Simulation summary

* Rh2 Sr3 Zn1 in R-3c, #167: DFT (PBEsol) electronic density of states near the Fermi level (within about 0.4 eV) 0.452 states/eV per atom
* N3 Sc2 Zr1 in Immm, #71: DFT (PBEsol) lowest q = 0 optical phonon frequency ν_opt (minus sign if imaginary) 217.8 cm-1
* Al3 O6 Y1, (100)-oriented film, about 10 Å thick (on the ordered crystal's own axes), with In for the outermost Al: DFT (PBEsol) (remark: doubtful: the cells may differ in a second way, such as a distortion that only some of them made, so their differences needn't come from the stated change) ionization potential 4.92 eV
* Hf5 Pt3 in I4/mcm, #140, neutral platinum-site vacancy (8-fold site), 32-atom cell, Hf-rich: r²SCAN+SOC (remark: doubtful: it includes the strain energy of another functional's geometry) E_form 2.49 eV
* Al5 Mn2 in R-3m, #166, vanadium incorporated on the manganese sublattice, 1 in 8: BLYP electronic density of states near the Fermi level (within about 0.4 eV) 0.558 states/eV per atom, spin polarization P close to the Fermi level -8.47 %, maximum local spin moment 0.395 μ_B
* Au2 Zn3(100) in Fdd2, #43, 4.6 Å film: AM05 (remark: doubtful: it includes the strain energy of another functional's geometry) surface formation energy 1.19 J m-2
* La12Ag2AuZn6Al3 in C2/m: r2SCAN meta-GGA electronic density of states near the Fermi level (within about 0.4 eV) 0.860 states/eV per atom, ΔE_mix vs. C2/m La4AgZn2Al and C2/m La4AuZn2Al -1.114 meV per atom
* Li2TlCl3 in Immm: mBEEF electron effective mass m* 0.60 m₀
* Mo8 W1(101) in I4/mmm, #139, 8.9 Å film: r2SCAN meta-GGA mean distance to the closest neighbouring atom 2.614 angstrom, film thickness (nucleus to nucleus) 7.596 angstrom, shortest interatomic distance 2.536 angstrom
* Cu2 Ni1 Si1(100) in I-4m2, #119, 3.6 Å film: r2SCAN meta-GGA WF 4.40 eV
* CrPS3Te, Co substituting for Cr in a sheet, 1 in 6: HISS CBM depth below vacuum 4.54 eV
* O1 Ti3 Zn2(001) in P4132, #213, 5.1 Å film: HISS WF 3.73 eV
* H2 Ra2 Te1 in I4/mmm, #139: PET-MAD-S 1.6 (machine-learned potential) B0 29 GPa
* Cl6 In2 Rb1 Sc1 in R3, #146, neutral indium-site vacancy (site 1 of 2), 30-atom cell, from the pure elements: DFT (PBEsol) E_form 0.60 eV
* tetragonal strontium titanium trioxide in I4/mcm, #140, lead incorporated on the titanium sublattice, 1 in 8: DFT (PBEsol) calculated largest energy gap near the Fermi level 2.044 eV, calculated energy gap between occupied and unoccupied states 2.044 eV; vs experiment: SrTiO3 (perovskite, I4/mcm): band gap 3.25 eV (single crystal, 8 K, time-gated photoluminescence)
* ordered PtS0.5Se1.5, 2D sheet: WC (remark: doubtful) ionization potential 6.11 eV
* WIr2In in P4/mmm, (110) surface, 16.1 Å film: HSE06 hybrid DFT (remark: doubtful: it includes the strain energy of another functional's geometry) surface formation energy 2.34 J m-2
* Nb1 S6 Se4 Sn4 in P3m1, #156, bismuth incorporated on the selenium sublattice (site 3 of 4), 1 in 12: r²SCAN+D3(BJ) average bond length at the dopant site (3 nearest neighbors) 2.862 angstrom, lattice volume change on a per-atom basis 2.191 %
* Co5 Ni1 Rh1 in R3m, #160: DFT (PBEsol) lowest q = 0 optical phonon frequency ν_opt (minus sign if imaginary) 67.70 cm-1
* Mg3Pd3Ga2 in Cmcm, (001) surface, 6.5 Å film: HSE03 calculated energy gap 0.00 eV
* La3 O9 Sc1 Y2 in Cm, #8, zirconium incorporated on the yttrium sublattice (site 2 of 2), 1 in 4: B3LYP calculated largest energy gap near the Fermi level 3.962 eV, calculated energy gap between occupied and unoccupied states 1.408 eV, total spin moment ms of the cell 1 μ_B, maximum local spin moment 0.053 μ_B
* Al3 In1 N8 Sc4 in R3m, #160: DFT (PBEsol) G_VRH 154.6 GPa, Young's modulus E in the Hill approximation 376.2 GPa, elastic constant C11 437.6 GPa, elastic constant C12 127.6 GPa
* InCuFe2Se4 in I-42m: DFT (PBEsol) electronic density of states near the Fermi level (within about 0.4 eV) 0.682 states/eV per atom, maximum local spin moment 2.843 μ_B
* Ti2MoMn3 in P4/mmm, (110) surface, 4.2 Å film: r2SCAN meta-GGA (remark: doubtful) electronic density of states near the Fermi level (within about 0.2 eV) 1.150 states/eV per atom, spin polarization P close to the Fermi level -11.93 %, maximum local spin moment 3.269 μ_B